compound, symmetry, system, observed, functional, remark, result
PtNi3Ti2Si2, Pm, "+2.4% uniaxial strain along [001], other dimensions held", -, PBE, -, mean nearest-neighbour distance 2.459 Å; min. Pt–1NN distance 2.457 Å; longest Pt bond length in the first coordination shell 2.983 Å
Mg₃SSe₂, "I-4m2, tetragonal", -, -, AM05, -, electron effective mass m* 0.21 m_0
Pt₃Fe, "P4/mmm, tetragonal", -, Pt3Fe (Pm-3m): volume = 14.42 Å³/atom (diffraction), PBEsol, -, volume per atom 14.4 Å³/atom
Ga₂ScYN₄, "P2/m, monoclinic", -, -, LDA, -, volume per atom 10.8 Å³/atom
cubic BaCl2, Fm-3m, "+1.5% uniaxial strain along [001], other dimensions held", -, PBE, without LO-TO splitting, ω_max(Γ) 151 cm-1
NiCo₄Si₁₀, "C2/m, monoclinic", uniaxial strain ε = -3.6% along [010], -, PBE, -, N(E) within ~0.4 eV of E_F 0.288 states/eV per atom; strain energy 9.594 meV/atom; longitudinal stress in uniaxial tension (+) or compression (−) -6.143 GPa
Cu₅Pt₃, "P2/m, monoclinic", -, -, SevenNet-0 (machine-learned potential), without LO-TO splitting, ω_max(Γ) 236 cm-1
Ni₂Pt₂MoSi₄, "P3m1, trigonal", in the unit cell of CoPt₂Ni₂Si₄, -, rSCAN, -, N(E) within ~0.2 eV of E_F 0.571 states/eV per atom
Sn₂FeNaO₆, "C2/c, monoclinic", +0.8% (001) biaxial strain, -, MACE-MPA-0 (machine-learned potential), not the ground state, strain energy 0.539 meV/atom; mean biaxial stress (tension positive) 0.744 GPa
ordered Hf₀.₂₅Ti₀.₇₅Si₂, "Amm2, orthorhombic", -, -, PBE, -, lattice parameter a 7.196 Å; b 3.585 Å; cell length c 13.84 Å; volumetric mass density 5.085 g/cc; mean nearest-neighbour distance 2.514 Å
Nb₂HfN₃, "P-3m1, trigonal", -, -, PBEsol, -, N(E) within ~0.2 eV of E_F 0.417 states/eV per atom
AlGa₂As₃, "Imm2, orthorhombic", +1% (001) biaxial strain, -, PBEsol, -, strain energy 1.455 meV/atom; mean biaxial stress (tension positive) 1.080 GPa
PbTaSe₂, "P-6m2, hexagonal", "uniaxial ε_[11-20] = -3%, ε_⊥ = 0", -, r²SCAN, -, lowest optical phonon frequency at Γ (imaginary shown as negative) 20.76 cm-1
NiPdPtFe, "R3m, rhombohedral", +2% (10-10) biaxial strain, -, PBEsol, -, volume per atom 13.4 Å³/atom
AlY₃N₄, "Cm, monoclinic", -, -, PBEsol, -, volume per atom 15.4 Å³/atom
LaScNb2O8, I-4, +3% uniaxial strain along [001], -, PBE, -, theoretical band gap 3.52 eV
ScGeSbTe₄, "I-4m2, tetragonal", -, -, PET-OMAD-S (machine-learned potential), -, lowest optical phonon frequency at Γ (imaginary shown as negative) -61.41 cm-1
TiMo, Cmmm, +1% uniaxial strain along [001], -, LDA, -, longest Ti bond length in the first coordination shell 3.122 Å; average strain perpendicular to the loading direction -0.372 %
MgO, Fm-3m, "+3% uniaxial strain along [111], other dimensions held", unstrained MgO (Fm-3m): band gap = 7.6 eV, HSE06@PBE, -, theoretical band gap 6.12 eV
TiSc₃N₄, "Pm-3m, cubic", -, -, PBEsol, -, bulk modulus 234 GPa
Fe9CoPd2, P4/mmm, "+1.5% biaxial strain in the (001) plane, other dimensions held", -, LDA, -, N(E) within ~0.4 eV of E_F 1.008 states/eV per atom; spin polarization near the Fermi level -36.55 %; largest single-site spin moment (m_max) 2.758 Bohr magnetons
ordered SnS₀.₂₅Se₀.₇₅, "P4/mmm, tetragonal", -, -, PBEsol, -, volumetric mass density 6.036 g/cc; mean nearest-neighbour distance 2.920 Å; lattice parameter a 4.161 Å; cell length c 11.82 Å; average of the 6 shortest interatomic distances from the Sn site 2.947 Å
Ni₅Pd₃Si₈, "Pm, monoclinic", -1.5% (010) biaxial strain, -, MACE-MPA-0 (machine-learned potential), -, volume per atom 13.1 Å³/atom
Sn₂LaKO₆, "P4/mmm, tetragonal", -, -, PBE, -, electron effective mass m* 0.19 m_0
ordered W₀.₅Mo₀.₅, "R3, rhombohedral", -, -, EAM (force field), -, volume per atom 16.6 Å³/atom
GeZr₄O₁₀, "I4/mmm, tetragonal", -, -, MACE-MPA-0 (machine-learned potential), -, lowest optical phonon frequency at Γ (imaginary shown as negative) -221.5 cm-1
Cu₂O, "Pn-3m, cubic", at 6 gigapascals, Cu2O (Pn-3m) at ambient pressure: volume = 12.96 Å³/atom (diffraction), r²SCAN, -, volume per atom 12.3 Å³/atom
AlGa₂N₃, "P3m1, trigonal", at 4 gigapascals, "AlGa2N3 (alloy, P63mc): band gap = 4.09 eV (film, photoluminescence peak)", HSE06@PBE, -, theoretical minimum direct energy gap 3.847 eV
NiY₆I₁₀, "P-1, triclinic", -, "volume = 36.06 Å³/atom (293 K, diffraction)", PBEsol, -, volume per atom 35.4 Å³/atom
NbAsP, Cm, -1.5% uniaxial strain along [010], -, PBEsol, -, lattice parameter a 9.116 Å; b 3.257 Å; cell length c 13.45 Å; volumetric mass density 6.663 g/cc; mean nearest-neighbour distance 2.511 Å; min. As–1NN distance 2.409 Å
CuNaO, "P4/mmm, tetragonal", -, -, PBE, -, Γ-point frequency of the computational cell's topmost phonon branch 737.8 cm-1
Ni₂CoFe, "R-3m, rhombohedral", -1.5% (0001) biaxial strain, -, EAM (force field), -, volume per atom 10.9 Å³/atom